SrAmTiO4 [I4mm, No. 107] by r²SCAN+U -> calculated band gap 0.20 eV
C2H8NO2P [P2_1/c, No. 14] by HSE -> calculated band gap 6.74 eV
SrZnFe(PO4)2 [P-1] by HSE -> calculated band gap 3.82 eV
CsFeCr2O8 [P-3, No. 147] by r²SCAN+U -> calculated band gap 2.30 eV
YRu2Ge2 [I4/mmm, No. 139] by r²SCAN -> calculated band gap 0.00 eV
CaNi6Ga6 [Immm, No. 71] by r²SCAN -> calculated band gap 0.00 eV
Ti4C3Sb [P63/mmc] by r²SCAN -> calculated band gap 0.00 eV
LaOSe [I4/mmm, No. 139] by r²SCAN -> calculated band gap 0.00 eV
CsYbCoS3 [Cmcm, No. 63] by HSE -> calculated band gap 2.11 eV
TlZnInF6 [Imma, No. 74] by HSE -> calculated band gap 5.89 eV
Na2CaCdSb2 [Pmc2_1, No. 26] by HSE -> calculated band gap 0.98 eV
zinc-blende HgS by GW (G₀W₀@HSE06) -> calculated band gap 0.48 eV [experimental value: HgS (F-43m): optical gap 0.54 eV (film, absorption edge from transmission and reflection)]
Ba5GaRu2O11 [Pnma] by HSE -> calculated band gap 1.97 eV
MnV(PO4)2 [P1, No. 1] by HSE -> calculated band gap 1.85 eV
Na2CuMnF8 [Cmmm, No. 65] by r²SCAN+U -> calculated band gap 3.06 eV
Sr2CrO4 [P2_1/m, No. 11] by HSE -> calculated band gap 3.49 eV [experimental value: Sr2CrO4 (I4/mmm): band gap 0.3 eV (film, in-plane optical conductivity)]